1. HgSnF<sub>6</sub> [R-3, rhombohedral]: vdW-DF2 volume 16.0 Å^3/atom
2. SnZnSe<sub>2</sub> [R3m, rhombohedral], at 2 GPa: vdW-DF2 volume 29.3 Å^3/atom
3. zirconium germanate [Cmmm, orthorhombic], -0.75% biaxial strain in the (010) plane: mBEEF volume 10.9 Å^3/atom; vs measured: unstrained ZrGeO4 (I41/a): volume = 10.41 Å³/atom (diffraction)
4. Xe [P63/mmc], at 4.5 GPa: HSE06+D3 volume 42.0 Å^3/atom
5. MgAgAl<sub>4</sub> [C2/m, monoclinic]: DFT (r2SCAN) volume 17.1 Å^3/atom
6. Cs2SrMgBr6 [Fm-3m]: MACE-MPA-0 (machine-learned potential) volume 37.5 Å^3/atom
7. CsBaCl<sub>3</sub> [P4/mbm, tetragonal]: DFT (r2SCAN) volume 40.2 Å^3/atom
8. hafnium disulfide [Pca2<sub>1</sub>, orthorhombic]: DFT (PBEsol) volume 19.1 Å^3/atom
9. YPd [Cmcm], -2.4% uniaxial strain along [010]: DFT (r2SCAN) volume 22.2 Å^3/atom
10. Al3GaC2O2 [Fmm2], -1.6% uniaxial strain along [010]: r²SCAN+SOC volume 11.3 Å^3/atom
11. AlBiO<sub>4</sub> [P3<sub>1</sub>21, trigonal]: r²SCAN+D4 volume 14.8 Å^3/atom
12. Cs<sub>3</sub>RbPd<sub>2</sub>Te<sub>4</sub> [C2, monoclinic]: SevenNet-l3i5 (machine-learned potential) volume 39.1 Å^3/atom
13. Ag<sub>2</sub>Pb<sub>2</sub>S<sub>3</sub> [C2/m, monoclinic]: PET-OMAD-S (machine-learned potential) volume 23.8 Å^3/atom
14. fluorite-type platinum dialuminide [Fm-3m, cubic], -3.6% uniaxial strain along [001]: HSE12s volume 16.9 Å^3/atom; vs measured: unstrained PtAl2 (Fm-3m): volume = 17.20 Å³/atom (diffraction)
15. InZrAg [P6<sub>3</sub>/mmc, hexagonal]: BLYP volume 22.0 Å^3/atom
16. VNbC<sub>2</sub> [Pmm2, orthorhombic]: hybrid DFT (HSE06) volume 10.2 Å^3/atom
17. CSi5 [P3m1]: DFT (PBEsol) volume 16.6 Å^3/atom
18. Ca<sub>2</sub>PbWO<sub>6</sub> [C2/m, monoclinic]: DFT (r2SCAN) volume 14.2 Å^3/atom
19. Cu<sub>3</sub>AsS<sub>4</sub> [P-43m, cubic], +3% biaxial strain in the (111) plane: DFT (r2SCAN) volume 18.9 Å^3/atom; vs measured: unstrained Cu3AsS4 (Pmn21): volume = 18.27 Å³/atom (diffraction)
20. Nb<sub>3</sub>Rb<sub>2</sub>KO<sub>9</sub> [P3m1]: DFT (PBEsol) volume 13.2 Å^3/atom
21. V<sub>4</sub>GaGe [P4/mmm, tetragonal], +2% biaxial strain in the (001) plane: AM05 volume 13.7 Å^3/atom
22. ZrNi<sub>2</sub>Si<sub>2</sub> [I4/mmm, tetragonal], -1.2% biaxial strain in the (001) plane: TM volume 13.3 Å^3/atom; vs measured: unstrained ZrNi2Si2 (I4/mmm): volume = 13.61 Å³/atom (diffraction)
23. SiC [Imm2], at 16 GPa: SCAN0 volume 10.3 Å^3/atom; vs measured: SiC (R3m) at ambient pressure: volume = 10.33 Å³/atom (diffraction)
24. IrRu3 [P63/mmc]: DFT (PBEsol) volume 13.5 Å^3/atom